DFT results

trigonal antimony triiodide
functional: rev-vdW-DF2
calculated smallest direct gap: 1.970 eV
expt.: band gap = 2.3 eV

wurtzite GaN (space group P63mc)
functional: HSE06
calculated smallest direct gap: 3.227 eV
expt.: band gap = 3.34 eV

KYZn2Sb2 (space group Pmm2), at 3 GPa
functional: LDA
remark: doubtful
density of states within about 0.2 eV of the Fermi level: 0.384 states/eV per atom

Bi1 Sb1 Se1 Te2 (space group Cm, #8)
functional: LAK
calculated band gap: 0.27 eV

Au1 Cr1 O4 Sr2 (space group P4/mmm, #123)
functional: PBE
remark: not the ground state
energy of formation: -1.78 eV/atom

Ti4Pt3RuSi8 (space group Pm)
functional: r2SCAN
volume: 15.5 Å³/atom

copper gallium oxide (space group P3m1, #156)
functional: MACE-MPA-0 (machine-learned potential)
remark: doubtful: it includes the strain energy of another functional's geometry
energy of formation: -1.15 eV/atom

Cu2RhCoAl4 (space group P4/mmm)
functional: PBE
net moment: 0.07 μB/atom

Ge1 Pd2 Si1 (space group Pmn2$_1$, #31), +2% biaxial strain in the (100) plane, other dimensions held
functional: PBEsol
mean distance to the nearest neighbour: 2.488 Å
shortest distance from Si to its first shell of neighbours: 2.447 Å
longest distance from Si to its first shell of neighbours: 2.916 Å

wurtzite beryllium sulfide
functional: r2SCAN
volume: 14.6 Å³/atom

Ba2CaOsO6 (space group Fm-3m), at 6 GPa
functional: PET-OMat-S (machine-learned potential)
volume: 14.4 Å³/atom
expt.: Ba2CaOsO6 (Fm-3m) at ambient pressure: volume = 14.60 Å³/atom (diffraction)

L12 LaPd3 (space group Pm-3m), -2% biaxial strain in the (001) plane
functional: PET-MAD-S 1.6 (machine-learned potential)
remark: without LO-TO splitting
top optical phonon: 161 cm-1

Cs2 Pt3 S2 Se2 (space group Fmm2, #42), +3% uniaxial strain along [100], other dimensions held
functional: PBEsol
lowest optical phonon at the zone centre (negative if imaginary): 41.81 cm⁻¹

Ga3 In5 Pd4 (space group P$\bar{4}$3m, #215)
functional: r2SCAN
energy of formation: -0.44 eV/atom

In4 S1 Se3 (space group P3m1, #156)
functional: LDA
volume: 27.6 Å³/atom

alpha-Sr$_2$VO$_4$
functional: LAK
calculated band gap: 0.00 eV
expt.: Sr2VO4 (I4/mmm): band gap = 0.2 eV (film, optical conductivity)

Mo1 O6 W1 (space group P2$_1$/m, #11), +1% biaxial strain in the (001) plane
functional: WC
hole mass (harmonic mean over directions): 1.743 m_e

Sn5S4Se (space group I4/mmm)
functional: PET-OMat-S (machine-learned potential)
energy of formation: -0.42 eV/atom

stumpflite (PtSb), +2% biaxial strain in the (11-20) plane, other dimensions held
functional: LDA (VWN)
density of states within about 0.2 eV of the Fermi level: 0.515 states/eV per atom

N7 Nb1 Ti6 (space group R$\bar{3}$m, #166)
functional: PBE
density of states within about 0.4 eV of the Fermi level: 0.434 states/eV per atom

La2 Mn1 O6 V1 (space group P4/mmm, #123)
functional: PBE
volume: 11.9 Å³/atom

Ag2PdH4 (space group I4/mmm)
functional: PET-OMat-S (machine-learned potential)
lowest optical phonon at the zone centre (negative if imaginary): -343.6 cm⁻¹

S2 Se2 V1 W1 (space group P3m1, #156), -1.2% biaxial strain in the (0001) plane
functional: rev-vdW-DF2
volume: 18.5 Å³/atom

Co1 N1 O2 Sr1 (space group P4/mmm, #123), +2.4% uniaxial strain along [110]
functional: PBEsol
density of states within about 0.2 eV of the Fermi level: 0.733 states/eV per atom
largest spin moment on one atom: 0.371 μB
energy relative to the unstrained cell: 4.098 meV/atom
uniaxial stress, positive in tension: 5.206 GPa